With HSE06@PBE, we obtain for the (001) surface of KO4Cl [Pnma] (7.3 Å film) an ionization potential of 8.9 eV.
With PET-OMat-S (machine-learned potential), we obtain for trigonal Te(0001) surface [#152] (4.0 Å film) a γ_surf of 0.3 J m-2.
With LDA, we obtain for ScCu₂N₂I [#187] a DOS within ~0.2 eV of EF of 0.782 states/eV per atom.
With LDA, we obtain for Sc₅Si₃ [#193] a DOS within ~0.4 eV of EF of 0.730 states/eV per atom.
With vdW-DF-cx, we obtain for a freestanding sheet of HfTeS₂ [#11] (2 layers) a theoretical band gap of 0.0 eV.
With LDA, we obtain for OsPt4 [R-3m] a DOS within ~0.2 eV of EF of 1.210 states/eV per atom.
Calculations on Al₃B₂P₂As₃(112̄0) surface [#160] (5.6 Å film) with PBE yield a γ_surf of 0.7 J m-2.
Calculations on a neutral N vacancy (next to 2 Ge and 1 Si) in Ge5SiN8 [I-4] (28-atom cell) with PBE yield an average outward displacement of the defect's nearest neighbors of -0.042 Å and a largest displacement of a host atom of 0.173 Å.
With r2SCAN, we obtain for Na₂PdC₂(112̄0) surface [#164] (6.7 Å film) a theoretical band gap of 0.7 eV. Experimentally, bulk Na2PdC2 (P-3m1) has a smallest direct gap of 2.09 eV (powder, diffuse reflectance).
With PBE, we obtain for Fe₄CoNi₃Al₈ [#221] an E_form of -0.5 eV per atom.
With HSEsol, we obtain for a (100) film of TiO2 (about 9 Å thick) a theoretical lowest direct bandgap of 3.926 eV.
With GFN1-xTB (tight binding), we obtain for Pb₆SeSTe₄ [#65] a V/N of 28 Å³/atom.